First-principles data

With r2SCAN+U, we obtain for Li2 Ni3 O8 Ru1 in R-3, no. 148 a density ρ of 4.99 g/cm3 and a formation energy with respect to competing phases of 7 meV per atom.

Calculations on Ba2 In1 O6 Sb1 in Fm-3m, no. 225 with r2SCANh yield a magnetic moment of 0.00 μ_B/atom.

With r2SCAN, we obtain for N2 Se3 Tb4 in C2/m, no. 12 a density ρ of 7.17 g/cm3.

Calculations on Be1 Li4 N2 in R-3m, no. 166 with HSE06 yield an E$_f$ of -0.62 eV atom⁻¹.

With r2SCAN, we obtain for As2 Fe1 K1 Mn1 in P4$_2$/mmc, no. 131 an E$_f$ of -0.51 eV atom⁻¹.

Calculations on Cs1 Ni1 O2 in Cmcm, no. 63 with r2SCAN yield an E$_f$ of -1.30 eV atom⁻¹.

Calculations on F6 Fe1 Rb2 in I4/mmm, no. 139 with r2SCAN yield an E$_f$ of -2.71 eV atom⁻¹.

Calculations on Cr7 Fe3 O16 in P1, no. 1 with r2SCAN+U yield an E$_f$ of -2.09 eV atom⁻¹.

With r2SCAN, we obtain for S4 Ta1 Tl3 in R3c, no. 161 an E$_f$ of -0.81 eV atom⁻¹.

With r2SCAN, we obtain for Bi3 Na1 Zn4 in R-3m, no. 166 a magnetic moment of 0.00 μ_B/atom.

With r2SCAN, we obtain for Dy4 La2 O9 in Cm, no. 8 (remark: 4f levels left out) a calculated band gap of 3.87 eV.

Measurements on Fe1 K1 O2 (Pbca) find a volume of 15.55 Å³/atom (diffraction). Calculations on Fe1 K1 O2 in P2$_1$2$_1$2$_1$, no. 19 with PBE+U yield a volume per atom of 16.7 Å³ per atom.

Calculations on F7 I1 Si1 in P-1, no. 2 with r2SCAN+D4 yield a magnetic moment of 0.00 μ_B/atom.

With PBE, we obtain for Cu2Cd3P10 in R3m a density ρ of 4.33 g/cm3, a formation energy with respect to competing phases of 3 meV per atom and an atomisation energy per atom of 3.09 eV atom⁻¹.

With PBE, we obtain for Pd1 S1 Sn1 in P2$_1$3, no. 198 a magnetic moment of 0.00 μ_B/atom.

Experimentally, Sb2 V3 (R-3m) has a density of 7.27 g/cm³ (Fe3Sn2 type, X-ray density, X-ray diffraction). With PBEsol, we obtain for Sb2 V3 in R-3m, no. 166 a density ρ of 7.60 g/cm3 and a D(E$_F$) of 1.06 per eV per atom.